Simulation summary

Q: What does PBEsol give for ordered Ti0.5Zr0.5O2 (I-4m2)?
A: The Γ-point frequency of the computational cell's topmost phonon branch is 831.0 cm⁻¹.

Q: What does r2SCAN give for YNbV5Sn6 (Cmm2)?
A: The atomic volume is 19.0 Å³ per atom.

Task: estimate the LDA result for the (1 1 0) facet of RuNi (P4/mmm) (thickness t = 10.9 Å) (remark: doubtful: it includes the strain energy of another functional's geometry).
Answer: specific surface energy 3.13 J/m^2

Q: What does PBEsol give for a (101)-oriented film of CoSn2 (approximately 8 Å thick)?
A: The vacuum work function is 4.37 eV.

Task: estimate the PBEsol result for the (0 0 1) facet of MnP-type CrP (thickness t = 11.8 Å) (remark: doubtful).
Answer: electronic DOS in a window of about ±0.2 eV centered on the Fermi energy 1.010 states/eV per atom

Q: What does r2SCAN give for Sc2InGaO6 (R3)?
A: The ⟨ε_∞⟩ is 4.321, the orientationally averaged refractive index in the long-wavelength limit is 2.079 and the double refraction (n_e − n_o) is -0.053.

Q: What does PBEsol give for the (11-20) facet of CaCdAsBr (P-6m2) (thickness t = 9.6 Å)?
A: The E_vac − E_VBM is 4.54 eV.

Task: estimate the B3LYP result for YScTaNbO8 (P2) (remark: doubtful: it includes the strain energy of another functional's geometry).
Answer: mixing energy relative to YScTa2O8 and YScNb2O8 in the P2 structure -6.898 meV atom⁻¹

Task: estimate the PBE result for V_O^0 (next to 1 Si) in ordered HfGe0.5Si0.5O4 (I-4m2) (36-atom supercell, referenced to the pure elements) (remark: doubtful: it includes the strain energy of another functional's geometry).
Answer: ΔE_f 5.54 eV

Task: estimate the PBE0@PBE result for the (1 1 0) facet of B3 ZnO (thickness t = 6.4 Å).
Answer: EA 4.08 eV
As measured, ZnO (P63mc) has an electron affinity of 4.4 eV.

Q: What does HSE06@PBE give for B3AlN4 (P3m1)?
A: The calculated energy band gap is 4.96 eV.

Q: What does PW91 give for TaMoS4 (Pm)?
A: The electronic DOS in a window of about ±0.2 eV centered on the Fermi energy is 0.445 states/eV per atom.

Task: estimate the PBE+D3(BJ) result for a two-dimensional (2D) nanosheet of ordered SnTe0.25S0.75Se (P3m1) (1L).
Answer: directional harmonic mean hole mass ⟨1/m_h*⟩⁻¹ 0.425 m_e

Q: What does PBE0 give for S_Te^0 in ordered SiTe0.5S1.5 (C2) (36-atom supercell)?
A: The calculated widest gap in the density of states around E_F is 4.007 eV and the calculated E_LUMO − E_HOMO is 4.007 eV.

Q: What does PBE give for rutile GeO2 (P4_2/mnm)?
A: The lattice parameter a is 4.487 angstrom and the unit cell dimension c is 2.905 angstrom.
Experiment gives it a = 4.4, c = 2.87 Å (C4 (rutile) type).

Task: estimate the r2SCAN+D3(BJ) result for the (110) surface of NaH (Fm-3m) (11.9 Å film).
Answer: EA 0.91 eV

Q: What does LDA give for a (010)-oriented film of MgZn2S3 (thickness ≈ 12 Å, indexed as {110} in the underlying cubic cell, Te substituted for the outermost S)?
A: The E_vac − E_VBM is 4.71 eV.

Q: What does r2SCAN give for the (100) surface of K2Au3 (Immm) (4.8 Å film)?
A: The mean NN distance is 3.025 angstrom, the separation of the film's two opposite outermost atomic planes is 3.586 angstrom and the shortest interatomic distance is 2.717 angstrom.

Task: estimate the optB88-vdW result for AlInO3 (P6_3/mmc).
Answer: calculated smallest direct gap 2.719 eV

Task: estimate the r2SCAN result for the (1 0 0) facet of RbAuI3 (C2/m) (thickness t = 5.9 Å).
Answer: EA 4.33 eV

Task: estimate the PBE result for the (001) surface of rock-salt InN (Fm-3m) (4.7 Å film) (remark: doubtful).
Answer: electronic DOS in a window of about ±0.2 eV centered on the Fermi energy 0.114 states/eV per atom

Task: estimate the LDA result for a (001) film of NiSi (about 9 Å thick, with Pt for the outermost Ni).
Answer: calculated energy band gap 0.00 eV

Q: What does PBE give for Ni?
A: The atomic volume is 10.9 Å³ per atom.
When it is measured, the volume is 10.94 Å³/atom (diffraction).

Task: estimate the LDA result for Sn_As in Ga2AsBi (R3m) (1 out of 13).
Answer: substitution energy E_sub 0.32 eV

Task: estimate the PBEsol result for the (010) surface of Cd2SSe (Pmc21) (14.6 Å film).
Answer: specific surface energy 0.32 J/m^2

Q: What does PBE+D3(BJ) give for a neutral Ta vacancy in TaWS2Se2 (P3m1) (24-atom cell)?
A: The mean outward relaxation of the nearest neighbours around the defect is 0.026 angstrom and the maximum atomic displacement in the host lattice is 0.138 angstrom.

Q: What does PBE give for a neutral Li vacancy (next to 1 Cd, 6 Li and 7 Mg) in Li4Mg3Cd (R-3m) (32-atom cell, from the pure elements) (remark: doubtful: it includes the strain energy of another functional's geometry)?
A: The ΔE_f is 0.70 eV.

Q: What does PBE give for Bi_Co in PtCoO2 (R-3m) (1 out of 7)?
A: The electronic DOS in a window of about ±0.4 eV centered on the Fermi energy is 0.417 states/eV per atom.

Task: estimate the PBEsol+D3(BJ) result for Ga_Ge in ordered ZnSn0.5Ge0.5O3 (R3) (1 out of 4) (remark: doubtful: it includes the strain energy of another functional's geometry).
Answer: substitution energy E_sub 1.42 eV

Task: estimate the PET-OMat-S (machine-learned potential) result for Ni2GaAs (Pmc2_1).
Answer: frequency of the lowest Γ-point optical mode (negative values denote imaginary frequencies) 91.40 cm⁻¹

Q: What does AM05 give for RbH2PO4 (P2_1/m)?
A: The ΔE_f is -1.88 eV/atom.
In the lab, RbH2PO4 (I-42d) shows a formation enthalpy of -1562.9 kJ/mol (298 K).

Task: estimate the LDA result for AuCu2 (P-3m1).
Answer: electronic DOS in a window of about ±0.2 eV centered on the Fermi energy 0.291 states/eV per atom and Fermi velocity averaged over the Fermi surface 10.59 10⁵ m/s